Calculated properties

DFT (r2SCAN) predicts that tetragonal LiZrPtIn (space group P4/nmm, #129) has a density of states N(E) averaged over approximately E$_{F}$ ± 0.2 eV of 0.163 states/eV per atom.
MACE-MPA-0 (machine-learned potential) predicts that trigonal ZnBAsO$_{5}$ (space group P3$_{1}$21, #152) (remark: without LO-TO splitting) has a highest optical phonon frequency at Γ of 1142 1/cm.
BEEF-vdW predicts that Fe3Co (space group Immm) has a net magnetization of 2.4 μB/atom. Experimentally, Fe0.75Co0.25 (alloy, Im-3m) has a saturation moment per atom of 2.45 μB (magnetization).
HSE06+D3(BJ) predicts that monoclinic C$_{2}$N$_{4}$O$_{4}$S$_{3}$ (space group C2/c, #15) has a conduction-band effective mass of 3.08 m_0.
DFT (r2SCAN) predicts that ThTeF2 (space group Pmmn) has an enthalpy of formation of -3.3 eV atom⁻¹.
TASK predicts that tetragonal Bi$_{2}$OS$_{2}$ (space group P4/nmm, #129) has a hole effective mass (harmonic mean over directions) of 0.204 m_0.
rev-vdW-DF2 gives orthorhombic Ba$_{3}$SSe$_{2}$ (space group Immm, #71) (shear strain of +4.5% between the [001] and [100] directions) a computed VBM–CBM gap of 1.9 eV.
hybrid DFT (HSE06) predicts that cubic Sc$_{2}$Ru$_{6}$B (space group Fm$\bar{3}$m, #225) (remark: doubtful: it includes the strain energy of another functional's geometry) has an enthalpy of formation of -0.3 eV atom⁻¹.
r2SCAN+rVV10 gives monoclinic C$_{8}$H$_{4}$N$_{2}$S$_{2}$ (space group P2$_{1}$/c, #14) (P = 4 GPa) a computed VBM–CBM gap of 2.7 eV.
hybrid DFT (HSE06) gives Rb2LiAuH6 (space group I4/mmm) (+0.5% uniaxial strain along [100]) a lattice parameter c of 10.01 angstrom, a crystallographic density D$_{x}$ of 3.822 g/cm^3, an average nearest-neighbour interatomic distance of 1.941 angstrom, a shortest H–neighbor distance in the first coordination shell of 1.634 angstrom and a largest H–ligand distance in the first coordination shell of 1.775 angstrom.
DFT (r2SCAN) gives monoclinic Ni$_{3}$Pb$_{4}$ (space group C2/m, #12) a crystallographic density D$_{x}$ of 11.91 g/cm^3, an average nearest-neighbour interatomic distance of 2.656 angstrom, a lattice constant a of 12.73 angstrom, a unit-cell parameter b of 4.169 angstrom, a lattice parameter c of 5.460 angstrom and a conventional unit cell angle β of 104.8 °.
MACE-MPA-0 (machine-learned potential) gives hexagonal SrTiB$_{4}$ (space group P6/mmm, #191) a lowest zone-center optical phonon frequency (negative if imaginary) of 124.6 1/cm.
hybrid DFT (HSE06) gives triclinic ordered Cd$_{0.5}$Hg$_{0.5}$VO$_{3}$ (space group P1, #1) (P1 ordering, 50% unlike pairs) (remark: doubtful: it includes the strain energy of another functional's geometry) a total energy minus that of the P1 configuration in which 100% of pairs are unlike of -3.192 meV atom⁻¹.
hybrid DFT (HSE06) predicts that rhombohedral CdInAsS (space group R3m, #160) has a computed VBM–CBM gap of 0.9 eV.
DFT (r2SCAN) gives BaCaHf2O6 (space group Amm2) a conduction-band effective mass of 0.69 m_0.
DFT (r2SCAN) gives rhombohedral ordered In$_{0.8}$Ga$_{0.2}$N (space group R$\bar{3}$m, #166) a crystallographic density D$_{x}$ of 8.276 g/cm^3, an average nearest-neighbour interatomic distance of 2.277 angstrom, a lattice constant a of 3.237 angstrom, a lattice parameter c of 39.73 angstrom and a ⟨d$_{NN}$⟩ (N site, 6-fold coordination) of 2.292 angstrom.